{"formula": "tin dioxide", "sg": "P6₂22, no. 180", "xc": "r²SCAN", "calculated band gap Eg [eV]": 2.62, "lab value": "SnO2 (rutile, P42/mnm): band gap 3.8 eV (powder, UV-vis-NIR diffuse reflectance)"}
{"formula": "Cd₃ZnSe₄", "sg": "P3m1, no. 156", "xc": "MACE-MPA-0 (machine-learned potential)", "mean atomic volume [Å^3/atom]": 28.6}
{"formula": "GaAlBN3", "sg": "P3m1", "case": "at 6 GPa", "xc": "GGA-PBE", "mean atomic volume [Å^3/atom]": 9.2}
{"formula": "Ga₅Al₃N₈", "sg": "P1, no. 1", "xc": "HSE06@PBE", "calculated lowest direct bandgap [eV]": 4.017}
{"formula": "PbSO3", "sg": "P21/m", "xc": "LAK", "calculated lowest direct bandgap [eV]": 4.011}
{"formula": "Pt₂Ni₂GeSi₃", "sg": "Pm, no. 6", "case": "+0.8% biaxial strain in the (001) plane", "xc": "PET-OMat-S (machine-learned potential)", "mean atomic volume [Å^3/atom]": 14.3}
{"formula": "Li₄AgF₅", "sg": "C2/m, no. 12", "case": "-0.75% biaxial strain in the (001) plane", "xc": "GGA-PBE", "remark": "doubtful", "harmonic mean of the directional hole effective masses [m0]": 8.359}
{"formula": "In₂AlN₃", "sg": "Cmc2₁, no. 36", "case": "-1% uniaxial strain along [010]", "xc": "PET-OMAD-S+D3(BJ) (machine-learned potential)", "mean atomic volume [Å^3/atom]": 13.3}
{"formula": "ZnSnO₂", "sg": "Imma, no. 74", "xc": "r2SCAN+D3(BJ)", "calculated band gap Eg [eV]": 1.72}
{"formula": "GaAl2Sb3", "sg": "Imm2", "xc": "PET-OMat-S (machine-learned potential)", "polycrystalline shear modulus in the Voigt-Reuss-Hill approximation [GPa]": 28.98, "VRH Young's modulus [GPa]": 72.49}
{"formula": "Sr₂CuO₂I₂", "case": "sheet, +0.5% biaxial strain in its plane", "xc": "PET-OMAD-S (machine-learned potential)", "total energy per atom referenced to zero strain [meV per atom]": 0.470, "mean in-plane stress (σxx + σyy)/2 (negative in compression) [N/m]": 0.658}
{"formula": "Cu₂GaAlO₄", "sg": "P3̄m1, no. 164", "case": "+3% biaxial strain in the (0001) plane, other dimensions held", "xc": "GGA-PBE", "lowest zone-centre optic mode frequency (negative when imaginary) [1/cm]": 64.92}
{"formula": "RuCoNi", "sg": "P21/m", "xc": "GGA-PBEsol", "mean atomic volume [Å^3/atom]": 11.4}
{"formula": "MoSeTe", "sg": "R3m, no. 160", "case": "+2.25% shear strain between [1-100] and [11-20]", "xc": "vdW-DF2", "remark": "without LO-TO splitting", "highest-frequency Γ mode without LO–TO splitting [1/cm]": 279}
{"formula": "HgAlO₂", "sg": "R3̄m, no. 166", "xc": "r²SCAN", "mean atomic volume [Å^3/atom]": 11.6}
{"formula": "W2Mo2S7Te", "sg": "P3m1", "xc": "PBE+D3(BJ)", "enthalpy of formation [eV atom⁻¹]": -0.86}
{"formula": "MgZn2O3", "sg": "I-4m2", "xc": "SCAN", "calculated lowest direct bandgap [eV]": 1.888, "lab value": "MgZn2O3 (alloy, P63mc): band gap 3.99 eV (film, optical transmission)"}
{"formula": "Ga₃Al₂N₂Sb₃", "sg": "Imm2, no. 44", "xc": "PBE+D3", "lowest zone-centre optic mode frequency (negative when imaginary) [1/cm]": 34.39}
{"formula": "TiSe₂O₆", "sg": "P2₁/c, no. 14", "case": "-3% biaxial strain in the (100) plane", "xc": "SevenNet-0 (machine-learned potential)", "total energy per atom referenced to zero strain [meV per atom]": 4.166, "direction-averaged in-plane stress σip (positive for tension) [GPa]": -1.494}
{"formula": "HfSi₅Ge₅C", "sg": "Cm, no. 8", "xc": "LAK", "calculated band gap Eg [eV]": 0.56}
{"formula": "TiSSe", "case": "sheet", "xc": "WC", "average in-plane Young's modulus Y2D [N/m]": 70.40}
{"formula": "Co₂Cu", "sg": "P3̄m1, no. 164", "xc": "r²SCAN", "density of electronic states g(E) within roughly 0.2 eV on either side of the Fermi level [states/eV per atom]": 0.528, "average vF [10⁵ m/s]": 4.993, "spin polarization around the Fermi energy [%]": -50.41, "maximum local spin moment [μ_B]": 1.796}
{"formula": "SnSi₄Ge₅", "sg": "Cm, no. 8", "case": "+1.5% uniaxial strain along [001]", "xc": "LDA", "total energy per atom referenced to zero strain [meV per atom]": 2.398, "uniaxial stress σ (positive in tension) [GPa]": 2.351}
{"formula": "wurtzite CdS", "sg": "P63mc", "case": "+1% uniaxial strain along [11-20]", "xc": "GGA-PBEsol", "total energy per atom referenced to zero strain [meV per atom]": 0.310, "uniaxial stress σ (positive in tension) [GPa]": 0.489}